DFT results

We ran LDA on Sc₂In₂AlBN₆ (Cm) and found that its m_e* is 0.24 m0. When BiTaO4 (Cmmm) is calculated with GGA-PBEsol, the D_calc is 8.908 g/cm^3, the average nearest-neighbor distance is 2.040 Å, the cell length a is 7.199 Å, the unit-cell edge length b is 7.304 Å, the lattice constant c is 3.218 Å and the mean bond length between the Ta site and its 6 nearest neighbours is 2.013 Å. In the lab, BiTaO4 (phase not stated) shows a density of 9.149 g/cm³ (from XRD lattice parameters). We ran GGA-PBEsol on A15 Nb₃Pt and found that its volume is 16.9 Å³ per atom. As measured, Nb3Pt (Pm-3n) has a volume of 17.16 Å³/atom (diffraction). When a 2D form of WSSe (+1.6% biaxial strain in its plane) is calculated with Stillinger-Weber (force field), the ΔE vs. the undeformed cell is 7.030 meV/atom and the average in-plane stress σ_2D (+ tensile, − compressive) is 2.276 N/m. When PtCu₃Al₈ (C222) is calculated with GGA-PBEsol, the cell length a is 4.907 Å, the unit-cell edge length b is 8.484 Å, the lattice constant c is 8.594 Å, the D_calc is 5.584 g/cm^3, the average nearest-neighbor distance is 2.533 Å and the min. Pt–1NN distance is 2.454 Å. When TaMoSe₄ (P6̄m2) is calculated with LAK (remark: doubtful: it includes the strain energy of another functional's geometry), the ΔE_f is -0.70 eV per atom. When NaCl (Fm-3m) (on the lattice of NaBr) is calculated with GW (G0W0@LDA), the calculated VBM–CBM gap is 7.48 eV. Measurements on unstrained NaCl (phase not stated) find a band gap of 9.0 eV (84 K). When WTe2 (Pmn21) (-2.4% biaxial strain in the (001) plane) is calculated with r2SCAN+D3(BJ), the volume is 25.3 Å³ per atom.